DFT results

DFT (LDA) run on CoOsSb4 (P2/m) (remark: doubtful) finished: DOS within ~0.2 eV of EF = 0.174 states/eV per atom
DFT-PBE run on NbHfCN (P4/mmm) finished: calculated bandgap energy = 0.0 eV
DFT-PBE run on MgCdSSe (P3m1) finished: effective mass of electrons = 0.17 m_0
WC run on Sn3TiS4Se4 (C2/m), -2.4% uniaxial strain along [001] finished: DOS within ~0.4 eV of EF = 0.267 states/eV per atom
DFT-PBEsol run on ordered Al0.5Ga0.5Sb (P4/mmm) finished: DOS within ~0.2 eV of EF = 0.544 states/eV per atom, average band velocity magnitude at EF = 8.503 10⁵ m/s
PBE+D3(BJ) run on Cd2MgO3 (Cmc21), on the lattice of MgZn2O3 finished: calculated minimum direct energy gap = 0.433 eV
MS2 run on Rh finished: calculated bandgap energy = 0.0 eV [lab value: band gap = 0 eV (a metal, no gap)]
PET-MAD-S 1.6 (machine-learned potential) run on ordered Sc0.25Al0.75N (Pm-3m), +3% uniaxial strain along [110] finished: lowest zone-center optical phonon frequency (negative if imaginary) = 230.3 1/cm
DFT-HSE06 run on Al2GaP2Sb (P3m1) finished: calculated minimum direct energy gap = 0.716 eV
DFT-PBEsol run on MnVO2S2 (Pm), at 8 GPa finished: DOS within ~0.2 eV of EF = 0.586 states/eV per atom, spin polarisation near the Fermi level = -41.39 %, maximum site-projected spin moment = 2.192 μ_B
DFT-PBE run on In2Sc2YN5 (Cm), -3% biaxial strain in the (001) plane (remark: doubtful) finished: reciprocal of the direction-averaged inverse hole effective mass = 0.486 m_0, ΔE vs. the undeformed cell = 26.66 meV/atom
DFT-PBEsol run on WGe3O8 (C2) finished: D_calc = 4.485 g cm⁻³, average nearest-neighbor distance = 1.776 angstrom, unit cell dimension a = 7.959 angstrom, b-axis lattice constant = 6.137 angstrom, lattice parameter c = 8.041 angstrom, lattice parameter β (conventional cell) = 93.08 degrees
SevenNet-l3i5 (machine-learned potential) run on BAl3P2As2 (Pmm2) finished: Debye temperature from elastic constants = 445.0 K
DFT-PBEsol run on zinc-blende ZnO finished: atomic volume = 12 Å^3/atom [lab value: ZnO (P63mc): volume = 11.90 Å³/atom (293 K, diffraction)]
vdW-DF-C09 run on Al4Ni3Pt (P4/mmm) finished: DOS within ~0.2 eV of EF = 0.404 states/eV per atom
DFT-r2SCAN run on PbSiCl6 (P312), +0.75% shear strain between [11-20] and [0001] finished: calculated minimum direct energy gap = 4.058 eV
DFT-PBE run on Li7Ge2 (Cmmm), on the lattice of Li7Sn2 finished: Debye temperature from elastic constants = 341.9 K
rev-vdW-DF2 run on CuCdGe2O4 (P4mm) finished: E_f = -0.9 eV per atom
PET-OMat-S (machine-learned potential) run on Cd3ZnS2Se2 (Pm) finished: E_f = -0.6 eV per atom
DFT-HSE06 run on PdTe2 (Pbca) (remark: doubtful: the step to a band edge, which was taken from another method's bands, may not hold here) finished: calculated bandgap energy = 0.0 eV [lab value: PdTe2 (C6, P-3m1): band gap = 0 eV (a metal, no gap)]
DFT-PBE run on MoIrO4 (Cmmm) (remark: not the ground state) finished: unit cell dimension a = 6.478 angstrom, b-axis lattice constant = 6.545 angstrom, lattice parameter c = 3.164 angstrom, D_calc = 8.717 g cm⁻³, average nearest-neighbor distance = 1.990 angstrom, distance from oxygen to the closest atom in its first coordination shell = 1.966 angstrom
HSE06@PBE run on Hf3SiO8 (Immm) finished: calculated minimum direct energy gap = 4.624 eV
vdW-DF-C09 run on CdMn3Te4 (P-3m1), no spin finished: DOS within ~0.4 eV of EF = 1.046 states/eV per atom
PW91 run on ScCd2VO6 (P4/mmm) (remark: doubtful: the gap is so narrow that the bands may be crossed or inverted) finished: calculated minimum direct energy gap = 0.276 eV